Simulation summary

| crystal | space group | case | functional | remark | result | experiment |
|---|---|---|---|---|---|---|
| LaAu2ZnSn | P4/nmm | - | optB88-vdW | doubtful | electronic density of states near the Fermi level (within about 0.2 eV) 0.296 states/eV per atom | - |
| AgCu3Se2 | C2/m | - | DFT-LDA | - | electronic density of states near the Fermi level (within about 0.4 eV) 0.144 states/eV per atom | - |
| SrSn2Te3 | P-3m1 | - | HSE06 hybrid DFT | - | computed smallest direct gap 1.057 eV; hole effective mass (harmonic mean over directions) 0.188 m₀; G_VRH 25.12 GPa; E_VRH 62.42 GPa; c11 71.14 GPa; c12 18.00 GPa | - |
| SnC2N4 | #224 | - | DFT (PBEsol) | - | frequency of the lowest Γ-point optical mode (negative values denote imaginary frequencies) -144.4 cm⁻¹; mean electronic dielectric constant ε∞ 2.292; isotropically averaged refractive index n(λ → ∞) 1.514; birefringence Δn (ne − no) 0.000 | - |
| BaPdAuGa | R3m | - | DFT (PBEsol) | - | c13 36.28 GPa; c33 81.62 GPa; c44 15.49 GPa; Poisson's ratio (Voigt–Reuss–Hill average) 0.338; polycrystalline longitudinal elastic wave velocity vl 3.180 km/s; transverse sound velocity vt of the polycrystalline aggregate 1.574 km/s | - |
| SnCuPtSc | #216 | - | DFT (PBEsol) | - | formation energy -0.71 eV/atom | - |
| AuNiS2 | P63/mmc | - | DFT (PBEsol) | - | formation energy -0.28 eV/atom | - |
| Al2MgO4 | #160 | -3.6% uniaxial strain along [11-20], other dimensions held | HSEsol | - | computed smallest direct gap 6.861 eV; strain energy 15.29 meV/atom; uniaxial normal stress (compression negative) -15.13 GPa | - |
| Cu2O | #227 | - | DD-r2SCANH | - | computed bandgap 4.06 eV | Cu2O (Pn-3m): band gap 2.1 eV (298 K) |
| Ag2CdSiS2Se2 | C2 | -1.6% uniaxial strain along [010] | HSE06 hybrid DFT | - | computed bandgap 1.75 eV | - |
| Ga2AgPSe2 | #119 | - | WC | - | computed bandgap 0.17 eV | - |
| Bi2SnHf6 | #189 | P-62m order with 42% unlike pairs | r2SCAN meta-GGA | - | formation energy -0.17 eV/atom | - |
| GdC2 | C2/c | - | DFT (PBEsol) | - | density 7.145 g/cm^3; mean nearest-neighbour distance 1.667 angstrom; a-axis length 6.306 angstrom; length of lattice vector b 4.114 angstrom; lattice constant c 6.721 angstrom; cell angle beta (conventional cell) 104.9 deg | GdC2 (I4/mmm): density 6.9 g/cm³ |
| Cu2ZnGeSe4 | Pmn21 | +1.6% biaxial strain in the (100) plane, other dimensions held | r2SCANh | - | computed smallest direct gap 0.719 eV | unstrained Cu2ZnGeSe4 (I-4): band gap 1.38 eV (powder, diffuse reflectance) |
| HCl | I4mm | at 1.5 GPa | DFT-LDA | - | ΔH relative to Pnma 78.73 meV/atom | - |
| ZnSc2GdN | #123 | - | mBEEF | - | formation energy -0.91 eV/atom | - |
| GaIn5Sb6 | #21 | - | PET-MAD-S 1.6 (machine-learned potential) | - | formation energy -0.23 eV/atom | - |
| Ga2ZnSeTe3 | #1 | P1 order with 50% unlike pairs | HSE06 hybrid DFT | - | V/N 29.2 Å^3/atom | - |
| Fe3CrTa4 | #139 | I4/mmm order with 50% unlike pairs | r2SCAN meta-GGA | - | electronic density of states near the Fermi level (within about 0.4 eV) 0.581 states/eV per atom; spin polarisation near the Fermi level 37.35 %; highest spin magnetic moment among all atomic sites 1.626 μB | - |
| ReCo2Ge | Fm-3m | - | SCAN | - | electronic density of states near the Fermi level (within about 0.2 eV) 0.436 states/eV per atom; ⟨vF⟩ 4.359 10⁵ m/s; spin polarisation near the Fermi level 50.02 %; highest spin magnetic moment among all atomic sites 1.708 μB | - |
| ordered GeS0.25Te0.75 | #160 | +0.5% biaxial strain in the (0001) plane | TPSSh | - | computed bandgap 0.64 eV | - |
| high-temperature tetragonal NbPO5 | - | - | DFT-LDA | - | computed smallest direct gap 3.591 eV | - |
| ordered NiGe0.25Si0.75 | #99 | - | OFR2 | - | electronic density of states near the Fermi level (within about 0.2 eV) 0.297 states/eV per atom | - |
| HfCo6Ge4 | #187 | - | HSE06 hybrid DFT | - | electronic density of states near the Fermi level (within about 0.4 eV) 0.293 states/eV per atom | - |
| CuNa2SbS4 | #38 | +3% biaxial strain in the (001) plane | MACE-MPA-0 (machine-learned potential) | doubtful: it relaxed to a cell whose proportions differ from the given one's by over 8% | strain energy 4.326 meV/atom; mean biaxial stress (tension positive) 0.949 GPa | - |
| ordered Hf0.5Zr0.5MoO5 | #2 | - | DFT (PBEsol) | - | formation energy -2.56 eV/atom | - |
| Na2HgSnCl6 | R3 | - | r2SCAN meta-GGA | - | bulk modulus B0 29 GPa | - |
| ordered Al0.5In0.5TaO4 | #8 | - | DFT (PBEsol) | - | formation energy -2.67 eV/atom | - |
| Mg2CuHg3O6 | C2/m | - | MACE-MPA-0 (machine-learned potential) | - | bulk modulus B0 91 GPa | - |
| CdLaPS | #166 | - | DFT (PBEsol) | - | computed smallest direct gap 0.761 eV | - |
| Sn2Pb2MgTe5 | #160 | - | TM | - | V/N 31.1 Å^3/atom | - |
| AlNb2N | #194 | - | PBEsol+D3(BJ)-ATM | - | electronic density of states near the Fermi level (within about 0.2 eV) 0.278 states/eV per atom | - |